Computed values

We ran r2SCAN+rVV10 on Ta₃TiW₂C₃ (space group P3m1) and found that its volume is 13.1 Å³/atom.

We ran HSE06 hybrid DFT on Fe4Ni5 (space group I4/mmm) (remark: doubtful: it relaxed to a cell whose proportions differ from the given one's by over 8%) and found that its volume is 11.7 Å³/atom.

When Cd₃HgS₃Te (space group R3m) is calculated with Stillinger-Weber (force field), the volume is 27.0 Å³/atom.

We ran DFT (PBEsol) on TiZrV₂Si₂ (space group I4mm) and found that its volume is 15.1 Å³/atom.

When CaHfZrIr₂ (space group I4̄m2) is calculated with DFT (PBEsol), the volume is 21.7 Å³/atom.

When MgZnTh₂N₄ (space group Pmm2) is calculated with PET-OMat-S+D3(BJ) (machine-learned potential), the volume is 15.5 Å³/atom.

We ran r2SCAN+rVV10 on AgNi2VS4 (space group P-42m) (+1.2% uniaxial strain along [110]) and found that its volume is 20.2 Å³/atom.

When Ag2Fe2SeTe3 (space group C2) is calculated with HSE06 hybrid DFT (remark: not the ground state), the volume is 29.0 Å³/atom.

We ran HSE06 hybrid DFT on γ-CuBr (space group F4̄3m) (at 2 GPa) and found that its volume is 22.6 Å³/atom. Measurements on CuBr (F-43m) at ambient pressure find a volume of 23.03 Å³/atom (diffraction).

We ran DFT (PBEsol) on Rb₃K₃TeS₂Se₃ (space group R3) (-1.5% uniaxial strain along [1-100]) and found that its volume is 35.4 Å³/atom.

We ran PET-OMAD-S (machine-learned potential) on Sr₂Cd₄AlInSi₂ (space group C2) and found that its volume is 23.1 Å³/atom.

We ran r2SCAN+rVV10 on NiPt2Ag3Bi6 (space group R-3) and found that its volume is 23.5 Å³/atom.